Compound & Symmetry & Case & Theory & Remark & Result & experiment \\
\hline
NbWTi₂O₈ & Cm & - & PBEsol & doubtful: the cell isn't fully relaxed & calculated VBM–CBM gap 0.00 eV & - \\
GaP & - & (110) facet, 7.7 Å slab & PBEsol & - & E_vac − E_VBM 5.35 eV & ionisation energy 6.01 eV ((110) face) \\
ordered Zr₀.₂₅Ti₀.₇₅Si₂ & Amm2 & point defect V_Ti⁰ (site 2 of 2), simulation box of 36 atoms & rev-vdW-DF2 & - & electronic density of states near the Fermi level (within about 0.4 eV) 0.264 states/eV per atom & - \\
ScGaO₃ & R3c & - & PBEsol & - & ⟨ε∞⟩ 4.671; long-wavelength index of refraction (isotropic average) 2.161; birefringence (ne − no) -0.051 & - \\
Zn₂Sn₂P₃As & C2 & -1% (010) epitaxial strain, {100} in tetragonal indexing & PBEsol & - & lattice parameter a 12.60 Å; lattice constant b 5.731 Å; unit-cell edge length c 5.624 Å & - \\
γ-MoC & - & (112̄0) facet, 8.7 Å slab & PBEsol & - & E_surf 3.75 J/m² & - \\
ordered Mg₀.₅Zn₀.₅O & P3m1 & - & LDA & - & volume 11.6 Å3/atom & - \\
Al₃GaP₂As₂ & R3m & - & GFN1-xTB (tight binding) & - & volume 21.8 Å3/atom & - \\
cubic Mo₄GaS₈ & - & (001) facet, 14.5 Å slab & PBEsol & - & total magnetic moment per atom 0.02 μ_B/atom & - \\
monoclinic NaOH & - & (010) facet, 5.1 Å slab & HSE06@PBE & - & calculated smallest valence-to-conduction band gap at the same k-point 4.098 eV & - \\
Hf3TiN4 & Pm-3m & neutral Ti vacancy, 32-atom cell, from the pure elements & SevenNet-l3i5 (machine-learned potential) & - & E_form 1.87 eV & - \\
SnGeSi₄O₁₂ & C2 & - & PBE & - & electron band mass 0.65 m₀ & - \\
CsCl-type VFe & - & (110) facet, 8.0 Å slab & LDA & doubtful: it includes the strain energy of another functional's geometry & E_surf 2.73 J/m² & - \\
ordered In₀.₂Ga₀.₈Sb & R3m & (112̄0) facet, 8.8 Å slab & PET-OMAD-S+D3(BJ) (machine-learned potential) & - & E_surf 0.73 J/m² & - \\
ordered GaP₀.₂₅As₀.₇₅ & Amm2 & - & PBE & - & calculated VBM–CBM gap 0.82 eV & GaP0.25As0.75 (alloy, F-43m): band gap 1.72 eV (film, photoluminescence) \\
TiSn2Se6 & - & I substituting for Se (next to 3 Sn) in a sheet, 1 in 18 & PBE & doubtful: it includes the strain energy of another functional's geometry & substitution energy -0.54 eV & - \\
Fe₃Ge & Pm3̄m & (111) facet, 10.5 Å slab & PBEsol & doubtful: it includes the strain energy of another functional's geometry & E_surf 1.87 J/m² & - \\
TiN & - & (001) facet, 4.2 Å slab & PBE & - & E_surf 1.32 J/m² & - \\
NaBiO₂ & C2/c & (001) facet, 4.8 Å slab & PBE & - & E_surf 0.25 J/m² & - \\
ordered Zr₀.₂₅Ti₀.₇₅N & Pm3̄m & point defect V_N⁰ (next to 6 Ti), simulation box of 32 atoms & PBEsol & - & average outward displacement of the defect's nearest neighbors 0.146 Å; largest displacement magnitude among host-lattice atoms 0.146 Å & - \\
Cd₂Zn₃S₄Se & R3m & - & PBEsol & - & single-crystal elastic constant C13 44.62 GPa; single-crystal elastic constant C33 124.5 GPa; single-crystal elastic constant C44 20.79 GPa; Voigt-Reuss-Hill Poisson ratio ν_VRH 0.337 & - \\
HfWO₄ & Cmmm & (100) facet, 6.8 Å slab & LDA & doubtful: it includes the strain energy of another functional's geometry & E_surf 1.13 J/m² & - \\
fluorite-type PtAl₂ & - & - & revPBE & - & volume 17.9 Å3/atom & volume 17.20 Å³/atom (diffraction) \\
BaScO₂I & Cmcm & - & PBE & - & calculated widest DOS gap near the Fermi level EF 3.025 eV; calculated energy gap between occupied and unoccupied states 3.025 eV & - \\